Simulation summary

SOGGA predicts that ZrTiSn$_{2}$Se$_{2}$ [P4mm, no. 99] has a volume per atom of 20.3 Å³ per atom.
r2SCAN predicts that Li$_{2}$InGaTe$_{4}$ [I$\bar{4}$2m, no. 121] has a volume per atom of 31.3 Å³ per atom.
PBEsol gives wurtzite cadmium(II) selenide [P6$_{3}$mc, no. 186] (uniaxially strained by +2.4% along [1$\bar{1}$00]) a volume per atom of 28.3 Å³ per atom. In the lab, unstrained CdSe (P63mc) shows a volume of 28.05 Å³/atom (diffraction).
r2SCAN gives Ni$_{3}$Cu$_{2}$Zn$_{3}$ [Immm, no. 71] ((001)-plane biaxial strain: -1.5%) a volume per atom of 11.4 Å³ per atom.
PBEsol predicts that Na$_{3}$Eu$_{3}$Sb$_{2}$Bi [P$\bar{6}$2m, no. 189] has a volume per atom of 29.5 Å³ per atom.
r2SCAN gives HgZn$_{4}$S$_{2}$Te$_{3}$ [Cm, no. 8] ((001)-plane biaxial strain: -2.25%) a volume per atom of 25.3 Å³ per atom.
PET-OMat-S (machine-learned potential) predicts that In$_{4}$AsSb$_{3}$ [I222, no. 23] has a volume per atom of 27.1 Å³ per atom.
r2SCAN gives Ruddlesden–Popper Sr$_{3}$V$_{2}$O$_{7}$ (uniaxially strained by +2.4% along [100]) a volume per atom of 12.6 Å³ per atom.
SevenNet-l3i5 (machine-learned potential) predicts that TiRhCoGe [R3m, no. 160] ((0001)-plane biaxial strain: +1.6%) has a volume per atom of 13.8 Å³ per atom.
PBEsol gives Hf$_{2}$MoPt [P4/mmm, no. 123] a volume per atom of 17.6 Å³ per atom.
r2SCAN gives La$_{2}$IrO$_{5}$ [I4/m, no. 87] ((100)-plane biaxial strain: +1.6%) a volume per atom of 15.1 Å³ per atom.
PET-MAD-S 1.6 (machine-learned potential) gives ScWN$_{3}$ [Pmc2$_{1}$, no. 26] a volume per atom of 11.8 Å³ per atom.
HISS predicts that Ni3Ga [I4/mmm] (-0.75% uniaxial strain along [110]) has a volume per atom of 10.9 Å³ per atom.
r2SCAN gives tin(IV) oxide [I4/m, no. 87] a volume per atom of 15.2 Å³ per atom. In the lab, SnO2 (P42/mnm) shows a volume of 11.92 Å³/atom (diffraction).
LDA predicts that Mn$_{2}$Au$_{5}$ [C2/m, no. 12] (FM spin arrangement) has a volume per atom of 15.7 Å³ per atom. When Mn2Au5 (C2/m) is measured, the volume is 16.67 Å³/atom (diffraction).
SevenNet-l3i5 (machine-learned potential) gives Cu$_{6}$ZnO$_{8}$ [Fm$\bar{3}$m, no. 225] (uniaxially strained by -0.5% along [111]) a volume per atom of 12.6 Å³ per atom.
PBEsol predicts that HfTaNb [P3m1, no. 156] has a volume per atom of 18.7 Å³ per atom.
MACE-MPA-0 (machine-learned potential) gives SrRh$_{2}$O$_{6}$ [P$\bar{3}$1m, no. 162] a volume per atom of 14.4 Å³ per atom.
BEEF-vdW predicts that Ta$_{3}$WSi$_{2}$C$_{6}$ [P3m1, no. 156] has a volume per atom of 12.8 Å³ per atom.
r2SCAN+D3(BJ) gives oxygen difluoride [P4$_{2}$/mnm, no. 136] (remark: doubtful) a volume per atom of 13.0 Å³ per atom.
PBEsol predicts that Nb2CuAl3 [R-3m] has a volume per atom of 14.9 Å³ per atom.
WC predicts that MgLa$_{2}$SnO$_{6}$ [R$\bar{3}$, no. 148] has a volume per atom of 13.0 Å³ per atom.
rev-vdW-DF2 gives N [Immm] a volume per atom of 20.7 Å³ per atom.
PET-OMAD-S (machine-learned potential) predicts that Pb$_{4}$N$_{2}$HCl [R$\bar{3}$m, no. 166] has a volume per atom of 19.3 Å³ per atom.